DFT results

GGA-PBEsol gives Cs2I6InSb (#225) a volume per atom of 46 Å3/atom. GGA-PBEsol predicts that CaCuGe3Pd2Sr (#1) has a volume per atom of 20 Å3/atom. GGA-PBEsol predicts that Al3Co6Hf2Mo (#123) (same cell size and shape as Ti2MoCo6Al3) has a computed band-gap energy of 0.0 eV. HSE predicts that CsN2O8Ta (#12) has a volume per atom of 14 Å3/atom. PET-OMAD-S (machine-learned potential) gives TiZn7 (#225) an isotropic aggregate VP of 4.265 km/s, a transverse wave speed cT in a polycrystalline solid of 2.128 km/s and a Debye characteristic temperature from elastic data of 292.7 K. LMBJ gives AsO6PbSb (#149) a computed band-gap energy of 3.5 eV. r²SCAN gives IrAl2 (Fm-3m) a density of electronic states g(E) within roughly 0.2 eV on either side of the Fermi level of 0.398 states/eV per atom and a Fermi-surface average of vF of 8.933 10⁵ m/s. PET-OMat-S (machine-learned potential) gives AuSi (P63/mmc) a ΔEf of 0.1 eV atom⁻¹. SOGGA gives NbGe2 (niobium digermanide) (#62) a density of electronic states g(E) within roughly 0.4 eV on either side of the Fermi level of 0.560 states/eV per atom. HSE06@PBE gives GeC (germanium carbide) (#156) (P = 20 GPa) a computed band-gap energy of 2.7 eV. revTPSS gives Co4NiTi (#216) (remark: doubtful: it includes the strain energy of another functional's geometry) a ΔEf of -0.1 eV atom⁻¹. r²SCAN predicts that Ti2Sn (P63/mmc) (+2.4% shear strain between [1-100] and [0001]) has a ⟨dNN⟩ of 2.757 Å, a smallest first-neighbour distance of titanium of 2.731 Å and a maximum first-shell bond length around titanium of 3.102 Å. LDA predicts that Ag2I6Te (#148) has a ΔEf of -0.5 eV atom⁻¹. r²SCAN predicts that defect chalcopyrite HgGa2S4 (I-4) has a computed minimum direct energy gap of 2.053 eV. In the lab, it shows a smallest direct gap of 2.84 eV (thiogallate, 300 K, optical). SevenNet-0 (machine-learned potential) gives CaPd8Sn4Sr (#97) (remark: without LO-TO splitting) a highest-frequency Γ mode without LO–TO splitting of 187 1/cm. r²SCAN gives MoAs2 (molybdenum diarsenide) (#36) (-1% isotropic strain within the (001) plane) a density of electronic states g(E) within roughly 0.2 eV on either side of the Fermi level of 0.167 states/eV per atom, an energy relative to the unstrained structure of 3.424 meV/atom and a ⟨σ∥⟩ (tension positive) of -3.133 GPa. HSE06+D3(BJ) predicts that Br4CN2S3 (#33) has a computed band-gap energy of 2.3 eV. MS2 gives S2Se4TiW2 (#156) a density of electronic states g(E) within roughly 0.2 eV on either side of the Fermi level of 0.254 states/eV per atom. RPA@r2SCAN predicts that As2O2S (#1) (67% unlike-species pairs, P1 ordering) has a ΔE relative to the C2 configuration of -9.611 meV/atom. vdW-DF-cx gives AsAuC2Mn4 (#187) a ΔEf of -0.1 eV atom⁻¹. rVV10 predicts that CH6F6N3Sb (#166) has a lowest optical-branch frequency at the BZ center (negative for an imaginary mode) of 46.07 1/cm. GGA-PBEsol predicts that Hf5FeAg4 (P4/mmm) has a volume per atom of 18 Å3/atom. MACE-MPA-0+D3(BJ) (machine-learned potential) gives ZnInPSe (R3m) a lowest optical-branch frequency at the BZ center (negative for an imaginary mode) of 47.83 1/cm. evGW@r2SCAN gives BaCu2S4Ti (#23) (P = 3 GPa) a computed minimum direct energy gap of 1.934 eV. rVV10 gives C14H12N2S4 (P-1) (at 8 GPa) a maximum first-shell bond length around carbon of 1.461 Å and a volumetric strain of -20.27 %. r²SCAN gives Pd3Si5Ta (#44) a ΔEf of -0.1 eV atom⁻¹. r²SCAN predicts that As6BiK3Se12 (#147) (+1% [1-100] uniaxial strain) has an energy relative to the unstrained structure of 0.269 meV/atom, a σ (uniaxial, tension positive) of 0.332 GPa and a directional harmonic mean hole mass ⟨1/mh*⟩⁻¹ of 1.345 m_e. GGA-PBEsol gives tetragonal strontium titanium trioxide (#140) (-1% isotropic strain within the (001) plane) an ε⊥ (normal to the (001) plane) of 0.727 %. r²SCAN predicts that AsS4Sc4 (#12) has a calculated density of 3.460 g cm⁻³, a ⟨dNN⟩ of 2.577 Å, a unit-cell edge length a of 12.44 Å, a cell parameter along the b axis of 3.727 Å, a c of 9.176 Å and an angle β between the conventional lattice vectors a and c of 120.2 deg. GGA-PBEsol gives stannite-type CdCu2SiTe4 (+2.4% isotropic strain within the (110) plane) a volume per atom of 28 Å3/atom. rVV10 predicts that cubic Laves phase NpRu2 (remark: doubtful) has a volume per atom of 18 Å3/atom. In experiments on NpRu2 (Fd-3m), the volume is 17.20 Å³/atom (diffraction). GGA-PBEsol gives Ag3IrSr4 (#166) a volume per atom of 26 Å3/atom.